Calculated properties

In the lab, Ba4Ga4SnSe12 (P-421c) shows a volume of 28.69 Å³/atom (153 K, diffraction). When Ba4Ga4SnSe12 (P-421c, No. 114) is calculated with HSE06 hybrid DFT, the average volume per atom is 29.7 Å^3/atom.
When K2Hg3Sn2S8 (Aea2) is measured, the volume is 27.20 Å³/atom (293 K, diffraction). When K2Hg3Sn2S8 (Aea2, No. 41) is calculated with revPBE, the average volume per atom is 32.7 Å^3/atom.
Experiment gives C (P63/mmc) a volume of 8.82 Å³/atom (diffraction). When graphite (C) (P63/mmc, No. 194) is calculated with rev-vdW-DF2, the average volume per atom is 8.8 Å^3/atom.
In the lab, In4(P2S6)3 (P21/c) shows a volume of 22.39 Å³/atom (diffraction). When In4(P2S6)3 (P21/c, No. 14) is calculated with r2SCAN meta-GGA, the average volume per atom is 23.6 Å^3/atom.
As measured, LiSrBO3 (P21/c) has a volume of 11.64 Å³/atom (diffraction). When LiSrBO3 (P21/c) is calculated with MS2, the average volume per atom is 11.7 Å^3/atom.
Measurements on LaAuSb2 (P4/nmm) find a volume of 25.66 Å³/atom (diffraction). When LaAuSb2 (P4/nmm, No. 129) is calculated with rev-vdW-DF2, the average volume per atom is 26.1 Å^3/atom.
In experiments on Co2SiO4 (Pnma), the volume is 10.54 Å³/atom (diffraction). When Co2SiO4 (Pnma) is calculated with optB88-vdW, the average volume per atom is 10.4 Å^3/atom.
Measurements on Tc (P63/mmc) find a volume of 14.30 Å³/atom (diffraction). We ran r2SCANh on hexagonal close-packed Tc and found that its average volume per atom is 14.0 Å^3/atom.
Measurements on K2Zn(CN)4 (Fd-3m) find a volume of 22.41 Å³/atom (diffraction). We ran optB86b-vdW on spinel-type K2Zn(CN)4 and found that its average volume per atom is 22.1 Å^3/atom.
When Ba2HgS5 (Pnma) is measured, the volume is 27.67 Å³/atom (293 K, diffraction). We ran r2SCAN meta-GGA on Ba2HgS5 (Pnma, No. 62) and found that its average volume per atom is 28.1 Å^3/atom.
When beta-LiAl (Fd-3m) is calculated with optB86b-vdW, the average volume per atom is 16.0 Å^3/atom.
Measurements on ZnGeP2 (I-42d) find a volume of 20.05 Å³/atom (diffraction). When chalcopyrite-type ZnGeP2 is calculated with r2SCAN+D4, the average volume per atom is 19.7 Å^3/atom.